DFT results

According to r2SCAN, Cd₄Zn₂SSe₅ (space group P3m1) (-0.5% equibiaxial strain in (0001)) has a mean atomic volume of 26 Å3/atom.

According to optB86b-vdW, MnPtGa (space group P63/mmc) (-1.6% biaxial strain in the (0001) plane) has a mean atomic volume of 14 Å3/atom. Experimentally, unstrained MnPtGa (P63/mmc) has a volume of 15.08 Å³/atom (diffraction).

At the PET-MAD-S 1.6 (machine-learned potential) level, Sb₃Se₂S (space group P-3m1) shows a mean atomic volume of 25 Å3/atom.

According to PET-OMat-S (machine-learned potential), GaCdInO₄ (space group R3m) (at p = 7.5 GPa) has a mean atomic volume of 13 Å3/atom.